{"formula": "Ni2CuZn4 intermetallic", "sg": "I4/mmm", "xc": "SevenNet-l3i5 (machine-learned potential)", "volume [Å³ per atom]": 13.7}
{"formula": "AlAsInP", "sg": "R3m", "case": "at 2 GPa", "xc": "HSE06 hybrid DFT", "calculated band gap [eV]": 2.08}
{"formula": "YHf2Rh3", "sg": "P4/mmm", "xc": "HSE06 hybrid DFT", "remark": "doubtful: it includes the strain energy of another functional's geometry", "energy of formation [eV per atom]": -1.06}
{"formula": "beryllium strontium arsenide (Be2SrAs2)", "sg": "P-3m1", "xc": "r2SCAN meta-GGA", "density [g/cm³]": 4.422, "mean distance to the nearest neighbour [Å]": 2.479, "lattice constant a [Å]": 3.950, "mean distance from the Be site to its 11 nearest neighbours [Å]": 2.955}
{"formula": "cobalt silicide (CoSi)", "sg": "C2/m", "xc": "AM05", "calculated band gap [eV]": 0.00}
{"formula": "L12 MgPt3", "xc": "r2SCAN meta-GGA", "density of states within about 0.4 eV of the Fermi level [states/eV per atom]": 0.744, "highest zone-centre vibration of the computed cell [cm⁻¹]": 279.3}
{"formula": "AgAsIn2S2", "sg": "I-4m2", "case": "at 1 GPa", "xc": "PBE0", "calculated smallest direct gap [eV]": 1.484}
{"formula": "Mo2SSe7W2", "sg": "P3m1", "xc": "DFT (PBEsol)", "remark": "doubtful: it includes the strain energy of another functional's geometry", "energy of formation [eV per atom]": -0.65}
{"formula": "V9Ti2Re intermetallic", "sg": "Cmmm", "case": "+3% biaxial strain in the (010) plane, other dimensions held", "xc": "HSE06 hybrid DFT", "density of states within about 0.4 eV of the Fermi level [states/eV per atom]": 1.047, "energy relative to the unstrained cell [meV/atom]": 31.22, "mean in-plane stress, positive in tension [GPa]": 11.04}
{"formula": "CrRh4", "sg": "I4/m", "case": "-1% uniaxial strain along [100]", "xc": "WC", "net moment [μB per atom]": 0.33}
{"formula": "KAlTe2", "sg": "I4/mcm", "xc": "PBEsol+D3(BJ)", "volume [Å³ per atom]": 28.8}
{"formula": "tin selenide (SnSe)", "sg": "I4/m", "xc": "CHGNet 0.3.0 (machine-learned potential)", "remark": "doubtful: it relaxed to a cell whose proportions differ from the given one's by over 8%", "volume [Å³ per atom]": 33.5, "experiment": "SnSe (Fm-3m): volume = 27.27 Å³/atom (diffraction)"}